| Crystal | Space group | System | experimental value | Method | Mean atomic volume [Å3/atom] |
|---|---|---|---|---|---|
| VZn3 | No. 221 | at 4 GPa | VZn3 (Pm-3m) at ambient pressure: volume 14.24 Å³/atom (diffraction) | PET-OMAD-S (machine-learned potential) | 12.9 |
| HfZrBSi | No. 123 | - | - | DFT (r2SCAN) | 16.9 |